Task: estimate the DFT-r2SCAN result for Mg6SbAs3 (Cm, monoclinic).
Answer: atomic volume 22 Å³/atom

Task: estimate the PET-OMAD-S+D3(BJ) (machine-learned potential) result for Zn2PBr (R3m, rhombohedral).
Answer: atomic volume 22 Å³/atom

Task: estimate the MACE-MPA-0 (machine-learned potential) result for Pb3SnS4 (P4/mmm, tetragonal).
Answer: atomic volume 27 Å³/atom

Task: estimate the PET-OMAD-S (machine-learned potential) result for Al3GaSb4 (P-43m).
Answer: atomic volume 29 Å³/atom

Q: What does AM05 give for ScAlO3 (R-3c)?
A: The atomic volume is 9 Å³/atom.
When ScAlO3 (Pnma) is measured, the volume is 9.30 Å³/atom (diffraction).

Q: What does SevenNet-0 (machine-learned potential) give for CaMg3Se4 (Pm-3m, cubic)?
A: The atomic volume is 22 Å³/atom.

Q: What does r²SCAN+rVV10 give for Ge4SSe3 (Pm, monoclinic)?
A: The atomic volume is 23 Å³/atom.

Task: estimate the PET-OMat-S (machine-learned potential) result for InGaNAs (Pmm2).
Answer: atomic volume 19 Å³/atom

Q: What does MACE-MPA-0 (machine-learned potential) give for KAg2NbS4 (I-42m, tetragonal)?
A: The atomic volume is 27 Å³/atom.

Task: estimate the DFT-PBEsol result for Hf3Ti3NiAl2 (Amm2, orthorhombic).
Answer: atomic volume 18 Å³/atom

Q: What does PET-OMAD-S (machine-learned potential) give for MgZnO2 (C2/m, monoclinic)?
A: The atomic volume is 10 Å³/atom.

Q: What does DFT-PBEsol give for GaAl2B5N8 (Pm, monoclinic)?
A: The atomic volume is 8 Å³/atom.

Task: estimate the PET-OMAD-S (machine-learned potential) result for YScGaAlN4 (P2/m, monoclinic).
Answer: atomic volume 11 Å³/atom

Task: estimate the DFT-PBEsol result for Mg5Cd2Se7 (Immm).
Answer: atomic volume 21 Å³/atom

Q: What does DFT-PBE give for alpha-tin (Fd-3m, cubic)?
A: The atomic volume is 37 Å³/atom.
As measured, it has a volume of 34.19 Å³/atom (diffraction).

Task: estimate the PET-MAD-S 1.6 (machine-learned potential) result for HfZrGeSi3N8 (Pm, monoclinic).
Answer: atomic volume 12 Å³/atom